{"compound": "LiMgGa10O16", "space_group": "C222_1", "system": "compare: mixture", "method": "LDA", "DFT-LDA atomic volume [Å³/atom]": 9.91, "energy of formation ΔE_f (DFT-LDA) [eV per atom]": -2.238}
{"compound": "CaY3O2N2", "space_group": "P4/mmm", "system": "compare: mixture", "method": "LDA", "DFT-LDA atomic volume [Å³/atom]": 13.49, "energy of formation ΔE_f (DFT-LDA) [eV per atom]": -2.706}
{"compound": "B1 HfN", "system": "compare: structure", "method": "LDA", "DFT-LDA atomic volume [Å³/atom]": 11.15, "energy of formation ΔE_f (DFT-LDA) [eV per atom]": -2.106, "measured": "volume 11.53 Å³/atom (diffraction), formation enthalpy -369.4 kJ/mol (NaCl type)"}
{"compound": "ZrBe2", "space_group": "P6/mmm", "system": "compare: mixture", "method": "LDA", "DFT-LDA atomic volume [Å³/atom]": 12.99, "energy of formation ΔE_f (DFT-LDA) [eV per atom]": -0.131}
{"compound": "Al4Si3O12", "space_group": "I-42d", "system": "compare: mixture", "method": "LDA", "DFT-LDA atomic volume [Å³/atom]": 9.15, "energy of formation ΔE_f (DFT-LDA) [eV per atom]": -3.281}
{"compound": "Ga2Ge3O9", "space_group": "Cm", "system": "compare: mixture", "method": "LDA", "DFT-LDA atomic volume [Å³/atom]": 10.33, "energy of formation ΔE_f (DFT-LDA) [eV per atom]": -2.042}
{"compound": "Ca3NdO4", "space_group": "Pm-3m", "system": "compare: mixture", "method": "LDA", "remark": "4f levels left out", "DFT-LDA atomic volume [Å³/atom]": 13.66, "energy of formation ΔE_f (DFT-LDA) [eV per atom]": -3.230}
{"compound": "Y5Ir2Bi", "space_group": "I4/mcm", "system": "compare: mixture", "method": "LDA", "DFT-LDA atomic volume [Å³/atom]": 24.34, "energy of formation ΔE_f (DFT-LDA) [eV per atom]": -0.790}
{"compound": "ZrNb5", "space_group": "P-3m1", "system": "compare: elements", "method": "LDA", "DFT-LDA atomic volume [Å³/atom]": 17.72, "energy of formation ΔE_f (DFT-LDA) [eV per atom]": 0.049}
{"compound": "KLiLu2O4", "space_group": "R3m", "system": "compare: mixture", "method": "LDA", "DFT-LDA atomic volume [Å³/atom]": 13.17, "energy of formation ΔE_f (DFT-LDA) [eV per atom]": -3.121}
{"compound": "Y6Bi5Te7", "space_group": "C222", "system": "compare: mixture", "method": "LDA", "DFT-LDA atomic volume [Å³/atom]": 27.90, "energy of formation ΔE_f (DFT-LDA) [eV per atom]": -1.124}
{"compound": "In3SnO6", "space_group": "R-3", "system": "compare: mixture", "method": "LDA", "DFT-LDA atomic volume [Å³/atom]": 13.13, "energy of formation ΔE_f (DFT-LDA) [eV per atom]": -1.777}